Computed values

Ga4Se3S (space group P3m1, trigonal) / PBE / mean electron effective mass 0.14 m_e
W4S3Se5 (space group P3m1, trigonal), uniaxial strain ∥ [0001]: +1.5% / r2SCAN+D3(BJ) / mean electron effective mass 0.41 m_e
CaMgAsI (space group Pmm2), +2% biaxial strain in the (001) plane / PBE+D3(BJ) / energy relative to the unstrained cell 2.386 meV/atom / mean in-plane stress, positive in tension 0.494 GPa
TaWC (space group P3m1) / LAK / density of states within about 0.2 eV of the Fermi level 0.322 states/eV per atom / mean Fermi velocity 6.900 10⁵ m/s
Cu / PBE / density of states within about 0.2 eV of the Fermi level 0.306 states/eV per atom / mean Fermi velocity 10.86 10⁵ m/s
VTaS4 (space group P-6m2, hexagonal) / PBE+D3(BJ) / volume 18 Å³/atom
WRb2Cl6 (space group Fm-3m, cubic), 0.5 GPa / PBE / volume 28 Å³/atom; vs experiment: WRb2Cl6 (Fm-3m) at ambient pressure: volume 27.42 Å³/atom (293 K, diffraction)
FeB-type TiSi (space group Pnma), +3% biaxial strain in the (010) plane, other dimensions held / MACE-MPA-0 (machine-learned potential) / energy relative to the unstrained cell 24.36 meV/atom / mean in-plane stress, positive in tension 8.169 GPa
Y2MnCrO6 (space group P-6m2) / MACE-MPA-0 (machine-learned potential) / elastic constant C44 82.06 GPa
AuAgSn2 (space group Pmma) / PBE / density of states within about 0.2 eV of the Fermi level 0.341 states/eV per atom
Cs2Te (space group P6_3/mmc, hexagonal) / MACE-MPA-0 (machine-learned potential) / volume 52 Å³/atom
LiH2OI (space group Cmcm, orthorhombic) / PBEsol / mean electron effective mass 0.32 m_e
Zn5S4Se (space group R3m, rhombohedral) / PBE / formation energy -0.7 eV/atom
Ag3In (space group Cmmm) / PBEsol / formation energy 0.1 eV/atom
SnGeSi2O8 (space group Pmmm, orthorhombic) / rigid-ion Morse (force field) / shear modulus (Hill average) 125.9 GPa / Young's modulus (Hill average) 327.6 GPa / Poisson's ratio (Hill average) 0.301 / longitudinal speed of sound in a polycrystal 8.999 km/s / transverse speed of sound in a polycrystal 4.803 km/s / elastic Debye temperature 753.8 K
Co2CuIn (space group P3m1), on the lattice of Co2CuAl / PW91 (remark: doubtful) / spin polarisation near the Fermi level -55.54 %
Sc2SeTe2, free-standing 2D crystal / HSE06 / ionization energy 5.5 eV
NbZrN2 (space group P-6m2, hexagonal), -1.5% equibiaxial strain in (0001) / SevenNet-l3i5 (machine-learned potential) / volume 11 Å³/atom
TiZrBa2O6 (space group P4/mmm, tetragonal), 12 GPa / rigid-ion Morse (force field) / volume 13 Å³/atom
IrNi2PtGe2Si2 (space group Pm, monoclinic) / LDA / density of states within about 0.2 eV of the Fermi level 0.261 states/eV per atom
TiSiO4 (space group P2/c), at 4 GPa / SevenNet-l3i5 (machine-learned potential) / volume 10 Å³/atom
CuCoPtNi (space group Pmmm) / EAM (force field) (remark: without LO-TO splitting) / highest zone-center phonon frequency 282 cm-1
SnSi (space group Pmma, orthorhombic), -1% equibiaxial strain in (010) / PBEsol / density of states within about 0.2 eV of the Fermi level 0.139 states/eV per atom / energy relative to the unstrained cell 1.507 meV/atom / mean in-plane stress, positive in tension -0.912 GPa
lonsdaleite Ge, +1.2% equibiaxial strain in (10-10) / Tersoff (force field) / volume 23 Å³/atom; vs experiment: unstrained Ge (Fd-3m): volume 22.64 Å³/atom (298 K, diffraction)